Computed values

crystal & space group & system & theory & remark & volume [Å³/atom] & expt. \\
\hline
AgCd$_2$GaSe$_4$ & I$\bar{4}$2m & - & DFT (PBEsol) & - & 26.2 & - \\
Na$_2$ZnSnS$_4$ & I$\bar{4}$2m & - & DFT (PBEsol) & - & 24.5 & - \\
ScNiAs & F-43m & - & AM05 & - & 16.0 & - \\
CaZn2WO6 & R3 & - & DFT (PBEsol) & - & 11.8 & - \\
Na$_2$LiCe$_3$S$_6$ & C2/m & - & HSE06 hybrid DFT & - & 24.2 & - \\
YLuAl2O6 & R-3 & - & SevenNet-l3i5 (machine-learned potential) & - & 12.7 & - \\
Ti$_2$GaGe$_3$ & Amm2 & - & r2SCAN+SOC & - & 15.9 & - \\
BeInAlSe4 & I-4 & - & mBEEF & - & 24.6 & - \\
TaMo5 & P2/m & - & r2SCAN meta-GGA & - & 16.0 & - \\
ordered Ge$_{0.5}$Si$_{0.5}$C & R3m & - & PET-OMAD-S (machine-learned potential) & - & 11.1 & - \\
Sr4BaS5 & I4/mmm & - & PET-OMAD-S (machine-learned potential) & - & 27.8 & - \\
Heusler TiFe2Sn & Fm-3m & - & HISS & - & 13.1 & volume = 13.96 Å³/atom (diffraction) \\
Al4CN2O & I-42m & - & MACE-MPA-0 (machine-learned potential) & - & 11.1 & - \\
CoIr$_3$Sb$_4$S$_4$ & R3 & - & HSE06 hybrid DFT & - & 17.9 & - \\
monoclinic InSe & C2/m & - & optB88-vdW & - & 27.9 & - \\
Ti$_2$SnO$_6$ & P$\bar{3}$1m & - & DFT (PBEsol) & - & 10.7 & - \\
Ba2CdGa2O6 & C2/m & - & BEEF-vdW & - & 17.1 & - \\
BaSr$_3$AsGe$_3$ & Pmm2 & - & r2SCAN meta-GGA & doubtful: the k-mesh, or the interpolation on it, may be too coarse & 30.3 & - \\
Li$_2$HgCl$_4$ & I$\bar{4}$2m & at p = 0.5 GPa & r2SCAN+rVV10 & - & 23.0 & - \\
V$_4$Ir & C2/m & - & MACE-MPA-0 (machine-learned potential) & - & 13.7 & - \\
V$_2$Al & Fmmm & - & DFT (PBEsol) & - & 13.6 & - \\
IrMnTe$_4$ & P2/m & - & rVV10 & - & 26.4 & - \\
nickel monoaluminide & P6$_3$/mmc & - & PET-OMat-S (machine-learned potential) & - & 14.1 & NiAl (Pm-3m): volume = 11.96 Å³/atom (diffraction) \\
CaMgSe$_2$ & R3m & - & DFT (PBEsol) & - & 22.8 & - \\
InB$_4$P$_5$ & R3m & - & r2SCAN+SOC & - & 14.3 & - \\
MnPbO$_3$ & R$\bar{3}$ & - & DFT (PBEsol) & - & 15.0 & - \\
Ba$_3$Lu$_4$O$_9$ & R$\bar{3}$ & - & r2SCAN meta-GGA & - & 16.2 & Ba3Lu4O9 (R3): volume = 16.24 Å³/atom (diffraction) \\
PtPbF6 & R-3 & - & r2SCAN meta-GGA & - & 15.8 & - \\
NaLiLaYTe$_4$ & P2/m & - & r2SCAN meta-GGA & - & 31.9 & - \\
Cs$_2$SI$_3$ClBr$_2$ & Fmm2 & - & r2SCAN meta-GGA & - & 38.5 & - \\
Ni2CuIn & Fm-3m & - & SCAN & - & 12.8 & - \\
cadmium hafnate & R$\bar{3}$ & (10$\bar{1}$0) in-plane biaxial strain of +1.6% & DFT (PBEsol) & - & 13.2 & - \\